| Formula | Space group | Case | measured | Functional | Average volume per atom [A^3/atom] |
|---|---|---|---|---|---|
| Al3 Ti2 Zn1 | R$\bar{3}$m | - | - | HISS | 15 |
| chalcopyrite CuAlTe$_2$ | - | - | - | PET-MAD-S 1.6 (machine-learned potential) | 27 |
| Ag1 Sn1 Y1 | F$\bar{4}$3m | - | - | OFR2 | 25 |
| Ta3 V2 | Fmmm | - | - | DFT-PBEsol | 16 |
| MgGaAlSeSTe2 | P1 | - | - | DFT-PBEsol | 27 |
| Mg1 P1 Pt1 | P$\bar{6}$m2 | - | - | DFT (LDA) | 16 |
| C3 Si5 | I$\bar{4}$2m | -1.5% uniaxial strain along [001] | - | Tersoff (force field) | 12 |
| ZrTaWMo | Pm | - | - | PET-OMat-S (machine-learned potential) | 18 |
| I6 Mg1 Rh1 Tl1 | P312 | - | - | DFT-HSE06 | 39 |
| Cu4 Pd1 Sb1 | F$\bar{4}$3m | at 12 GPa | - | DFT-PBEsol | 13 |
| GeSiN2O | Cm | +0.5% biaxial strain in the (001) plane | - | DFT-PBEsol | 13 |
| Sn2Ge3 | Imma | - | - | DFT (LDA) | 26 |
| Ir1 Li1 S2 | P$\bar{3}$m1 | - | - | DFT-r2SCAN | 16 |
| Pd1 Sr2 Zn1 | R3m | - | - | DFT-r2SCAN | 33 |
| Al1 Ga2 In1 P4 | Amm2 | - | - | DFT-PBEsol | 21 |
| Ag2 Al1 In1 O2 Se2 | P1 | - | - | MACE-MPA-0 (machine-learned potential) | 21 |
| Ir3 W1 | Pm$\bar{3}$m | - | Ir3 W1 (P63/mmc): volume = 14.35 Å³/atom (diffraction) | DFT-HSE06 | 14 |
| Ti7Ir | Pm-3 | - | - | DFT-r2SCAN | 16 |
| stannite-type Cu$_2$ZnSnS$_4$ | - | - | Cu2ZnSnS4 (I-4): volume = 20.02 Å³/atom (293 K, diffraction) | DFT-PBEsol | 19 |
| Bi3 Sb1 Se2 Te4 | R3m | +1.5% uniaxial strain along [1-100] | - | rVV10 | 34 |
| C2 Ge1 Si5 | Amm2 | - | - | DFT-PBEsol | 15 |
| Ag1 Cu1 La2 Pt4 Zn4 | P2/m | - | - | DFT-HSE06 | 18 |
| C15 CaRh$_2$ | - | - | - | DFT (LDA) | 17 |
| Cd1 Pb1 Se4 Sn2 | Pmmm | - | - | sX-LDA | 26 |